First-principles data

## TiSn2VSe3S5 in Pm
r2SCAN+D3(BJ) results
volume: 22.0 Å³ per atom

## MoRuCo4 in F-43m
rMS-RPBEl results
remark: doubtful
volume: 11.9 Å³ per atom

## C2H8ZnN2O4Te2 in P21/c, at 8 gigapascals
r2SCAN+rVV10 results
volume: 10.5 Å³ per atom

## CoAu7 in Fm-3m
DFT (PBEsol) results
remark: not the ground state
volume: 16.4 Å³ per atom

## NiCO5 in P1, spins parallel
r2SCAN+rVV10 results
volume: 10.9 Å³ per atom

## Sm-type elemental lithium
HSE03 results
volume: 20.5 Å³ per atom
experimental value: volume = 21.06 Å³/atom (20 K, diffraction)

## Tl3SbBr6 in Fm-3m
r2SCAN meta-GGA results
volume: 39.7 Å³ per atom

## Zn7Cu in Fmmm
HSE12 results
volume: 14.6 Å³ per atom

## Hf4NbMoN6 in Amm2
DFT (PBEsol) results
volume: 11.0 Å³ per atom

## Cs2NaYbCl6 in Fm-3m, -1.2% isotropic strain within the (001) plane
PET-OMat-S (machine-learned potential) results
volume: 31.2 Å³ per atom

## Mg2PdH4 in I4/mmm
DFT (PBEsol) results
volume: 8.9 Å³ per atom

## MgCdHg4Se2Te4 in C2
r2SCAN meta-GGA results
volume: 31.3 Å³ per atom

## InGa3P3Sb in P3m1
DFT (PBEsol) results
volume: 23.4 Å³ per atom

## MgBe4SSe4 in R3m, +3% isotropic strain within the (10-10) plane
r2SCAN meta-GGA results
volume: 19.1 Å³ per atom

## TiMoCN in R3m
SCAN results
volume: 10.0 Å³ per atom

## La2TaNbO8 in P2
HSE06 hybrid DFT results
volume: 13.7 Å³ per atom